Computed values

TM run on cubic Pt6Al2B (Fm-3m) (remark: doubtful: it includes the strain energy of another functional's geometry) finished: E_form = -0.53 eV/atom
LDA run on vacancy-ordered double perovskite cesium hafnium iodide finished: mean atomic volume = 39.6 A^3/atom [measured: volume 43.46 Å³/atom (diffraction)]
PBEsol run on cubic LiBeP (F-43m) finished: static dielectric constant ε_0 = 11.5
PBEsol run on orthorhombic SrPtZn2Ga (Imm2) finished: D(E) averaged from about 0.2 eV below to about 0.2 eV above E_F = 0.452 states/eV per atom, VRH shear modulus G = 24.80 GPa, E_VRH = 66.81 GPa, direction-averaged Drude plasma frequency = 5.342 eV, orientationally averaged ρλ figure of merit = 12.61 10⁻¹⁶ Ω m², Poisson's ratio ν_H in the Hill approximation = 0.347
PET-MAD-S 1.6 (machine-learned potential) run on rhombohedral CaPdH6 (R-3m) finished: VRH shear modulus G = 27.19 GPa, E_VRH = 67.29 GPa, elastic stiffness c11 = 81.48 GPa, elastic stiffness c12 = 20.47 GPa, elastic stiffness c13 = 21.73 GPa, elastic stiffness c33 = 94.43 GPa
revTPSS run on monoclinic InB2NSb2 (Cm) (remark: doubtful) finished: D(E) averaged from about 0.2 eV below to about 0.2 eV above E_F = 0.166 states/eV per atom
r2SCAN run on tetragonal YScZn2 (P4/mmm) finished: E_form = -0.41 eV/atom
HISS run on monoclinic CSi3 (Cm) finished: D(E) averaged from about 0.4 eV below to about 0.4 eV above E_F = 0.029 states/eV per atom
r2SCAN run on orthorhombic HfV3O8 (Immm) finished: mean bond length at the Hf site for 6-fold coordination = 2.060 Å
r2SCAN+D3(BJ) run on cubic CaCu4In (F-43m), under uniaxial strain of +1.5% in the [001] direction, other dimensions fixed finished: D(E) averaged from about 0.2 eV below to about 0.2 eV above E_F = 0.445 states/eV per atom
PET-OMat-S (machine-learned potential) run on tetragonal Pd2AuCu3 (P4/mmm) finished: mean atomic volume = 14.0 A^3/atom
BEEF-vdW run on triclinic MnNbVO6 (P1), fixed CuNbVO6 cell finished: computed electronic band gap = 0.46 eV